Calculated properties

compound  space group  case  functional  remark  result  lab value
Co2NCl  P3m1, trigonal  -  PBE  doubtful  formation energy 0.06 eV per atom  -
Ba2LiOsO6  Fm-3m  -  PW91  -  calculated band gap 0.00 eV  -
fcc Ir  Fm-3m, cubic  -  PBEsol  -  calculated band gap 0.00 eV  band gap = 0 eV (fcc, a metal, no gap)
GeSb2S4  -  2D sheet, uniaxial strain εyy = -2.4%, y in-plane and ⊥ shortest lattice vector  r2SCAN+rVV10  -  calculated band gap 0.34 eV  -
Ca2NCl  P-3m1  -  LAK  -  calculated band gap 2.59 eV  -
Zr2N2O  Cc, monoclinic  -  r²SCAN  -  mean distance from the Zr site to its first shell of neighbours 2.186 Å  -
ordered CaW0.5Mo0.5O4  C2, monoclinic  -  HSE06@PBE  -  calculated band gap 5.08 eV  -
CuCoAl2  I4/mmm, tetragonal  -  PET-OMat-S (machine-learned potential)  -  shear modulus (Hill average) 66.64 GPa; Young's modulus (Hill average) 173.2 GPa; elastic constant C11 260.6 GPa; elastic constant C12 54.58 GPa; elastic constant C13 122.1 GPa; elastic constant C33 179.7 GPa  -
AlGa2SbAs2  P3m1  +3% biaxial strain in the (10-10) plane  PET-MAD-S 1.6 (machine-learned potential)  -  energy relative to the unstrained cell 16.81 meV/atom; mean in-plane stress, positive in tension 3.491 GPa  -
ordered Pt5TlAs0.5P0.5  Pmmm, orthorhombic  -2.4% strain applied along the [100] axis  PET-OMAD-S (machine-learned potential)  -  volume 16.1 Å³ per atom  -
CuPt-ordered InP0.5As0.5  -  -  PBE  -  formation energy -0.25 eV per atom  -
FeAl  Pm-3m, cubic  (001) biaxial strain, ε = +2%  PBE  -  density of states within about 0.2 eV of the Fermi level 1.149 states/eV per atom; mean Fermi velocity 2.881 10⁵ m/s; spin polarisation near the Fermi level -78.61 %; largest spin moment on one atom 0.783 μB; energy relative to the unstrained cell 6.228 meV/atom; mean in-plane stress, positive in tension 4.036 GPa  unstrained FeAl (Pm-3m): ordered moment = 0 μB (for Fe)
BiInSe2Te  -  sheet  HSE06@PBE  doubtful  ionization energy 6.21 eV  -
In3GaSe4  I-42m  -  r²SCAN  -  density 5.564 g/cm³; mean distance to the nearest neighbour 2.676 Å; lattice constant a 8.132 Å; lattice constant c 6.590 Å; mean distance from the Se site to its 2 nearest neighbours 2.527 Å  -
Ta3VO10  Pm  +1.5% biaxial strain in the (100) plane  r²SCAN  -  volume 13.6 Å³ per atom  -
α-GeTe  -  (11-20) biaxial strain, ε = -0.8%  PBEsol  -  energy relative to the unstrained cell 1.171 meV/atom; mean in-plane stress, positive in tension -0.839 GPa  -